Benchmark for K3ScV2O8 (P-3m1)

Volume. In the lab it is 15.36 Å³/atom (293 K, diffraction). Calculations give 16.2 Å³/atom with BEEF-vdW, 14.88 Å³/atom with r2SCAN+rVV10, 15.87 Å³/atom with PBE, 16.16 Å³/atom with CHGNet 0.3.0 (machine-learned potential), 14.96 Å³/atom with PET-MAD-S 1.6+D3(BJ) (machine-learned potential), 16.06 Å³/atom with PBE+U, 15.2 Å³/atom with r2SCAN+SOC, 15.41 Å³/atom with HSE06, 15.2 Å³/atom with r²SCAN and 15.09 Å³/atom with PBEsol.

Lattice constant a. In the lab it is 5.764 Å (293 K, diffraction). Calculations give 5.755 Å with r²SCAN, 5.765 Å with HSE06, 5.83 Å with PBE and 5.85 Å with PBE+U.

Lattice constant c. Experiment gives 7.475 Å (293 K, diffraction). Calculations give 7.422 Å with r²SCAN, 7.577 Å with PBE, 7.587 Å with PBE+U and 7.493 Å with HSE06.